HSE06 run on ferroelectric RbH2PO4 (space group Fdd2) finished: computed largest Eg near the Fermi energy = 7.007 eV, computed HOMO-LUMO energy gap ΔEHL = 7.007 eV
v2-sregTM run on Sc₃In₂Al₃N₈ (space group P3m1), point defect V_{In}× (site 2 of 2), periodic cell with 48 atoms finished: computed largest Eg near the Fermi energy = 0.608 eV, computed HOMO-LUMO energy gap ΔEHL = 0.119 eV
PBEsol run on SnH2F2 (space group P21) finished: computed largest Eg near the Fermi energy = 3.517 eV, computed HOMO-LUMO energy gap ΔEHL = 3.517 eV
PBE0 run on BaCoTaO₅ (space group C2/c), point defect V_{Ba}×, periodic cell with 32 atoms finished: computed largest Eg near the Fermi energy = 2.891 eV, computed HOMO-LUMO energy gap ΔEHL = 2.891 eV, total magnetization of the cell = 18 μB, max. atomic spin moment ms = 3.162 μB
BEEF-vdW run on InGa6P5As2 (space group R3m) finished: computed largest Eg near the Fermi energy = 0.449 eV, computed HOMO-LUMO energy gap ΔEHL = 0.449 eV
rMS-RPBEl run on AgAlTe2 (space group I-42d), Pt substituting for Ag, 1 in 8 finished: computed largest Eg near the Fermi energy = 0.811 eV, computed HOMO-LUMO energy gap ΔEHL = 0.078 eV [measured: undoped AgAlTe2 (chalcopyrite, I-42d): band gap = 2.27 eV (direct)]
GW (G0W0@HSE06) run on GaPSe4 (space group P-42c) finished: computed largest Eg near the Fermi energy = 2.819 eV, computed HOMO-LUMO energy gap ΔEHL = 2.819 eV
r²SCAN+D4 run on Cu₂TeBr₆ (space group R3̄), point defect Te_{Cu}×, periodic cell with 36 atoms finished: computed largest Eg near the Fermi energy = 0.900 eV, computed HOMO-LUMO energy gap ΔEHL = 0.000 eV
GW (G0W0@r²SCAN) run on Mg₂Cd₃Zn₃O₈ (space group Pm), point defect Zn_{Mg}× (site 1 of 2), periodic cell with 32 atoms finished: computed largest Eg near the Fermi energy = 1.636 eV, computed HOMO-LUMO energy gap ΔEHL = 1.636 eV
r²SCAN0 run on BSF (space group Amm2) finished: computed largest Eg near the Fermi energy = 4.622 eV, computed HOMO-LUMO energy gap ΔEHL = 4.622 eV
PBEsol run on Ga3Al4As7 (space group Cm) finished: computed largest Eg near the Fermi energy = 1.177 eV, computed HOMO-LUMO energy gap ΔEHL = 1.177 eV
HSE06 run on InGa₂As₃ (space group C222₁) finished: computed largest Eg near the Fermi energy = 0.949 eV, computed HOMO-LUMO energy gap ΔEHL = 0.949 eV
r2SCAN run on FrNa2Cu3P2 (space group R-3m), Ba substituting for Fr, 1 in 4 finished: computed largest Eg near the Fermi energy = 0.395 eV, computed HOMO-LUMO energy gap ΔEHL = 0.000 eV
PBEsol run on Sr2SnO4 (space group Cmce), Ca substituting for Sr, 1 in 8 finished: computed largest Eg near the Fermi energy = 2.932 eV, computed HOMO-LUMO energy gap ΔEHL = 2.932 eV [measured: undoped Sr2SnO4 (Cmce): optical gap = 4.6 eV (roughly, at an unstated temperature, by optical absorption)]
MS1 run on CsNaHgTe₂ (space group I4̄m2), point defect Te_{Hg}×, periodic cell with 45 atoms finished: computed largest Eg near the Fermi energy = 0.750 eV, computed HOMO-LUMO energy gap ΔEHL = 0.750 eV
HISS run on indium(III) sulfide (space group P1), point defect Te_{S} (site 2 of 3), 1 of 21 replaced finished: computed largest Eg near the Fermi energy = 1.940 eV, computed HOMO-LUMO energy gap ΔEHL = 1.940 eV [measured: undoped In2S3 (β, I41/amd): band gap = 2.1 eV (indirect)]
HSE06 run on Cs₂NaMnH₆ (space group P3̄m1) (remark: doubtful) finished: computed largest Eg near the Fermi energy = 2.463 eV
HSE06 run on strontium metasilicate (space group Pm3̄m), point defect Bi_{Sr}, 1 of 8 replaced finished: computed largest Eg near the Fermi energy = 4.329 eV, computed HOMO-LUMO energy gap ΔEHL = 0.000 eV
r2SCAN run on Pb₇S₃Se₄ (space group Cm) finished: computed largest Eg near the Fermi energy = 0.655 eV, computed HOMO-LUMO energy gap ΔEHL = 0.655 eV
TPSSh run on Sc₃InAl₂N₆ (space group P3̄m1), point defect In_{Al}×, periodic cell with 48 atoms finished: computed largest Eg near the Fermi energy = 1.997 eV, computed HOMO-LUMO energy gap ΔEHL = 1.997 eV
HSE06 run on In₆Al₂P₅As₃ (space group P1), point defect V_{As}× (next to 1 Al and 3 In), periodic cell with 32 atoms finished: computed largest Eg near the Fermi energy = 0.866 eV, computed HOMO-LUMO energy gap ΔEHL = 0.000 eV
HSE06 run on Cd₃HgZn₃Te₇ (space group R3m), point defect Al_{Zn} (site 1 of 3), 1 of 9 replaced finished: computed largest Eg near the Fermi energy = 0.720 eV, computed HOMO-LUMO energy gap ΔEHL = 0.000 eV
revPBE0 run on rhombohedral LaAlO3 (space group R-3c) finished: computed largest Eg near the Fermi energy = 6.099 eV, computed HOMO-LUMO energy gap ΔEHL = 6.099 eV [measured: band gap = 5.6 eV (perovskite)]
MGGAC run on TaTe2Br2 (space group C2/m), I substituting for Te (4-fold site), 1 in 16 finished: computed largest Eg near the Fermi energy = 0.245 eV, computed HOMO-LUMO energy gap ΔEHL = 0.000 eV
rev-vdW-DF2 run on ScAl₂B₃N₆ (space group Cm), point defect O_{N} (site 3 of 6), doped with 5.56% oxygen finished: computed largest Eg near the Fermi energy = 1.585 eV, computed HOMO-LUMO energy gap ΔEHL = 0.302 eV
r2SCAN run on kesterite CZGS finished: computed largest Eg near the Fermi energy = 1.032 eV, computed HOMO-LUMO energy gap ΔEHL = 1.032 eV [measured: band gap = 2.25 eV (single crystal, spectroscopic ellipsometry at room temperature)]
HSE06 run on Mg₂HfTi₃O₁₀ (space group Cm), vanadium substituting for titanium (site 3 of 3), doped with 11.1% vanadium finished: computed largest Eg near the Fermi energy = 3.524 eV, computed HOMO-LUMO energy gap ΔEHL = 3.524 eV, total magnetization of the cell = 1 μB, max. atomic spin moment ms = 0.801 μB
HSE06 run on Hf₃ZrS₂Se₆, point defect V_{Hf}× (site 1 of 3) in a sheet, periodic cell with 36 atoms (remark: doubtful: the cell, or its vacuum, may be too small for this result) finished: computed largest Eg near the Fermi energy = 1.501 eV
HSE06+D3(BJ) run on ZnP₂O₄H₄ (space group Pmma), point defect F_{O} (2-fold site), 1 of 16 replaced finished: computed largest Eg near the Fermi energy = 4.761 eV, computed HOMO-LUMO energy gap ΔEHL = 0.000 eV
DD-r²SCANH run on SnSiO3 (space group R-3), neutral O interstitial, 30-atom cell finished: computed largest Eg near the Fermi energy = 4.397 eV, computed HOMO-LUMO energy gap ΔEHL = 4.397 eV
GW (G0W0@r²SCAN) run on LiNbO3-type zinc metastannate (space group R3c) finished: computed largest Eg near the Fermi energy = 3.321 eV, computed HOMO-LUMO energy gap ΔEHL = 3.321 eV [measured: band gap = 3.4 eV]
PBEsol run on RbH₃O₂ (space group Cmc2₁), point defect Na_{Rb}, 1 of 6 replaced finished: computed largest Eg near the Fermi energy = 4.323 eV, computed HOMO-LUMO energy gap ΔEHL = 4.323 eV